Calculated properties

* AgCrO2 in C2/m, +1.5% (010) biaxial strain: PBE+U net spin moment 0.0 μ_B/atom
* CsKMgSe2 in P-4m2: HSE06@PBE computed electronic band gap 2.4 eV
* ErVPdGa3 in Cmcm: DFT (PBE) formation energy per atom -0.4 eV per atom
* ScAuSi in P-6m2, -1% (0001) biaxial strain: DFT (PBEsol) V/N 17 Å³ per atom; vs expt.: unstrained ScAuSi (P-6m2): volume 17.42 Å³/atom (diffraction)
* LaLuO3 in P3m1, -1% biaxial strain in the (0001) plane: PET-OMat-S (machine-learned potential) V/N 15 Å³ per atom
* Ir6Pt in R-3m, uniaxial [0001] strain of -0.5%: DFT (PBE) ⟨ε⊥⟩ 0.116 %
* WC-type HfS: revPBE formation energy per atom -1.4 eV per atom
* ordered SnSe0.25Te1.75 in P3m1: r2SCAN meta-GGA (remark: doubtful: it includes the strain energy of another functional's geometry) formation energy per atom 0.0 eV per atom
* cubic PbTiO3, pressurized to 12 GPa: r2SCAN meta-GGA computed electronic band gap 1.9 eV
* MnSbO3 in R3m, -3% biaxial strain parallel to (0001), zero out-of-plane strain: revTPSS net spin moment 0.8 μ_B/atom
* Ti2V2Mn2FeCo in P4mm, +2% uniaxial strain along [001]: SevenNet-0 (machine-learned potential) V/N 12 Å³ per atom
* Nb5P6 in P6_3/mcm: MACE-MPA-0 (machine-learned potential) lowest zone-center optical phonon frequency (negative if imaginary) 40.99 1/cm